{"compound": "pyrite-type platinum dinitride", "method": "DFT-r2SCAN", "ρ [g/cm3]": 13.23, "energy relative to the most stable decomposition products [meV atom⁻¹]": 359, "atomization energy per atom [eV per atom]": 4.74}
{"compound": "Er3Sc", "space_group": "Pm-3m", "method": "PBEsol, quasi-harmonic to first order", "PBEsol coefficient of linear thermal expansion (CLTE) at 300 K, averaged over the three axes [10⁻⁶/K]": 11.1, "PBEsol mean coefficient of linear thermal expansion (CLTE) between 300 and 1000 K [10⁻⁶/K]": 12.1, "average Grüneisen parameter at 300 K (PBEsol)": 1.00, "thermal pressure coefficient αK_T at 300 K (PBEsol) [MPa/K]": 1.53}
{"compound": "InTi2N", "space_group": "P6_3/mmc", "method": "r2SCAN+rVV10", "mean atomic volume [Å³/atom]": 14}
{"compound": "Tm2NiPd3Sn2", "space_group": "Pn-3m", "method": "DFT-r2SCAN", "mean atomic volume [Å³/atom]": 18}
{"compound": "SrNa2S2", "space_group": "P-3m1", "method": "DFT-HSE06", "calculated band-gap energy [eV]": 4.0}
{"compound": "ThZnTeO6", "space_group": "P312", "method": "DFT-HSE06", "net magnetic moment μ [Bohr magnetons per atom]": 0.0}
{"compound": "In2Te2BrCl", "space_group": "Pm", "method": "r2SCAN+rVV10", "calculated direct band gap [eV]": 2.02}
{"compound": "Te6O11Cl2", "space_group": "P21", "method": "DFT-r2SCAN", "mean atomic volume [Å³/atom]": 18, "experiment": "Te6O11Cl2 (P21/m): volume 16.12 Å³/atom (diffraction)"}
{"compound": "Pd2Tc3Li", "space_group": "P-6m2", "method": "DFT-r2SCAN", "formation energy per atom [eV per atom]": -0.1}
{"compound": "orthorhombic barium metatitanate", "method": "DFT-r2SCAN", "mean atomic volume [Å³/atom]": 13, "experiment": "volume 12.85 Å³/atom (diffraction)"}
{"compound": "defect chalcopyrite cadmium selenogallate", "space_group": "I-4", "method": "r2SCAN+rVV10", "mean atomic volume [Å³/atom]": 26, "experiment": "volume 25.28 Å³/atom (diffraction)"}
{"compound": "IrLiB", "space_group": "Fddd", "method": "DFT-r2SCAN", "ρ [g/cm3]": 9.57, "energy relative to the most stable decomposition products [meV atom⁻¹]": 71, "atomization energy per atom [eV per atom]": 5.47, "density of states at the Fermi level [per eV per atom]": 0.08}
{"compound": "BiPb3Ni4Zr4", "space_group": "P-43m", "method": "linear response in PBEsol", "electron-phonon coupling strength": 0.14}
{"compound": "Ga2BaTe4", "space_group": "Cccm", "system": "temperature: 300", "method": "Boltzmann equation in PET-MAD, on a structure that the potential relaxed and DFT didn't", "mean LTC at 300 K (phonon Boltzmann equation, machine-learned force field) [W/(m K)]": 1.57, "lattice thermal conductivity (LTC) along the highest-LTC direction, MLFF-based BTE, 300 K [W/(m K)]": 2.31, "lattice contribution to the thermal conductivity at 300 K, minimized over direction (Boltzmann equation, ML interatomic potential) [W/(m K)]": 1.11, "ratio of κ_L along the most conductive direction to that along the least conductive at 300 K (Boltzmann transport, ML interatomic potential)": 2.08, "mean lattice contribution to the thermal conductivity at 300 K with all elements monoisotopic (Boltzmann equation, machine-learnt potential) [W/(m K)]": 1.59, "phonon ⟨Γ/ω⟩ at 300 K (MLIP, BTE) [%]": 1.5}
{"compound": "CaMgGeO4", "space_group": "Pnma", "method": "r2SCAN, of the electrons alone, at long wavelengths", "Δn": 0.040, "refractive index": 1.727}
{"compound": "gallium(II) oxide", "space_group": "Imm2", "method": "r2SCAN+rVV10", "formation energy per atom [eV per atom]": -1.8}